Sc8AsP3Sb4 [I4/mmm] / PBEsol+SOC / cell volume per atom: 21.6 Å^3/atom
Mg6SnSiNF [No. 216], -1.6% [111] uniaxial strain / revTPSS / cell volume per atom: 16.4 Å^3/atom
rutile NbO2 [P42/mnm] / r2SCAN+SOC / cell volume per atom: 11.8 Å^3/atom; vs experiment: NbO2 (I41/a): volume 11.68 Å³/atom (diffraction)
C14H24CoN2O15As4 [No. 15] / r2SCAN+rVV10 / cell volume per atom: 10.0 Å^3/atom
EuHg [Pm-3m], started as CsCl type / PET-OMat-S (machine-learned potential) / cell volume per atom: 29.6 Å^3/atom; vs experiment: volume 29.21 Å³/atom (diffraction)
Sc6Ni3Zn3BC2 [No. 12] / DFT (PBEsol) / cell volume per atom: 15.1 Å^3/atom
P2O5 [P63/mmc] / PET-MAD-S 1.6+D3(BJ) (machine-learned potential) / cell volume per atom: 14.7 Å^3/atom; vs experiment: P2O5 (Pnma): volume 11.50 Å³/atom (233 K, diffraction)
Ag-Ru compound Ag3Ru4 [No. 166], biaxially strained by +2% in the (0001) plane / vdW-DF2 / cell volume per atom: 17.5 Å^3/atom
Ga6AlAs6Sb [No. 160], biaxially strained by -1.5% in the (11-20) plane / PET-OMat-S+D3(BJ) (machine-learned potential) / cell volume per atom: 23.2 Å^3/atom
PbZn2O3 [Immm], at 10 GPa / MACE-MPA-0 (machine-learned potential) / cell volume per atom: 12.3 Å^3/atom
Sr-Fe-Al compound SrFeAl2 [No. 11] / r2SCAN meta-GGA / cell volume per atom: 22.3 Å^3/atom
HfTiGa4Al6 [I-42m] / r2SCAN meta-GGA / cell volume per atom: 17.2 Å^3/atom
Ir-Ag-Cu compound Ir3AgCu2 [No. 156] / MACE-MPA-0 (machine-learned potential) / cell volume per atom: 14.3 Å^3/atom
sodium thallium zinc phosphide NaTlZn2P2 [No. 164] / r2SCAN meta-GGA / cell volume per atom: 21.9 Å^3/atom
La6P3As2Bi [No. 12] / r2SCAN meta-GGA / cell volume per atom: 29.9 Å^3/atom
ordered In0.5Al0.5P0.5As0.5 [No. 156] / DFT (PBEsol) / cell volume per atom: 24.1 Å^3/atom